formula  symmetry  system  method  remark  result  measured
tetragonal magnesium cadmium sulfide MgCdS2  No. 123  with the lattice vectors of MgCdSe2  PBEsol  doubtful: the gap is so narrow that the bands may be crossed or inverted  calculated min. direct gap 0.944 eV  -
trigonal elemental selenium  -  +3% isotropic strain within the (0001) plane  r2SCAN+rVV10  -  calculated min. direct gap 1.499 eV  unstrained Se (P3221): smallest direct gap 1.95 eV (at an unstated temperature)
tetragonal scandium gallium nitride ScGaN2  No. 129  with the lattice vectors of ScInN2  r2SCAN  doubtful: a control may not isolate what it is meant to, or may not be quite as described  calculated min. direct gap 1.160 eV  -
trigonal calcium beryllium phosphide CaBe5P4  No. 164  -  DD-PBE0  -  calculated min. direct gap 2.002 eV  -
trigonal strontium cadmium oxide SrCd2O3  No. 164  -  N12-SX  -  calculated min. direct gap 2.223 eV  -
CdMg3SeTe3  Amm2  -  HSE03  -  calculated min. direct gap 2.015 eV; directional harmonic mean hole mass ⟨1/mh*⟩⁻¹ 0.403 m_0  -
rhombohedral barium calcium bismuth bromide BaCaBiBr  No. 166  -  M11-L  -  calculated min. direct gap 1.996 eV  -
cubic magnesium dioxide (MgO2)  No. 205  -1.5% strain applied along the [001] axis  HSE06  -  calculated min. direct gap 6.682 eV; strain energy Es 1.560 meV atom⁻¹; stress along the uniaxial loading direction (positive for tension) -3.565 GPa  MgO2 (Pa-3): optical gap 4.41 eV (nanostructure, UV-Vis absorption)
alpha-copper indium selenide  -  -  HSE06  -  calculated min. direct gap 0.771 eV  band gap 1.04 eV (chalcopyrite, 300 K)
tetragonal In2GaSbAs2  No. 119  -  HSE06  -  calculated min. direct gap 0.243 eV  -
rhombohedral KBe2BO3F2  No. 155  -  HSE06  -  calculated min. direct gap 7.871 eV  optical gap 8.45 eV (UV absorption edge)
PbZn4SeTe4  R3m  on the lattice of CdZn4SeTe4  HSE06  -  calculated min. direct gap 1.475 eV  -
hexagonal magnesium carbodiimide (MgCN2)  No. 194  strained +2.25% in shear between [1-100] and [0001]  r2SCAN  -  calculated min. direct gap 4.593 eV  -
cubic lithium copper phosphide Li2CuP  No. 216  -  HSE06  -  calculated min. direct gap 2.499 eV  -
trigonal Sr4B2O6BrCl  No. 156  -  r2SCAN+D3(BJ)-ATM  -  calculated min. direct gap 3.739 eV  -
CdSe  P42/mnm  on the lattice of CdS  DD-r2SCANH  -  calculated min. direct gap 2.459 eV  CdSe (P63mc): band gap 1.75 eV (n-type)
hexagonal calcium strontium iodide Ca2SrI6  No. 189  -  vdW-DF2  -  calculated min. direct gap 2.862 eV  -
KLiTe  P-6m2  -  HSE06  -  calculated min. direct gap 3.073 eV  -
La6Cu2SiGeSe14  P3  -3.6% uniaxial strain along [1-100]  r2SCAN0  -  calculated min. direct gap 3.348 eV  -
InGaAl2N4  C2/m  at 8 GPa  PBE0  -  calculated min. direct gap 4.564 eV  -
GeS2  Pna21  -  PBEsol  -  calculated min. direct gap 2.276 eV  -
orthorhombic bismuth tungsten oxide (Bi2WO6)  No. 41  -1.5% strain applied along the [010] axis  HSE06  -  calculated min. direct gap 3.284 eV  -
tetragonal GeSi5  No. 119  -1% strain applied along the [110] axis  LAK  -  calculated min. direct gap 1.117 eV  -
tetragonal barium beryllium nitride Ba2BeN2  No. 139  -  PBEsol  -  calculated min. direct gap 0.758 eV  -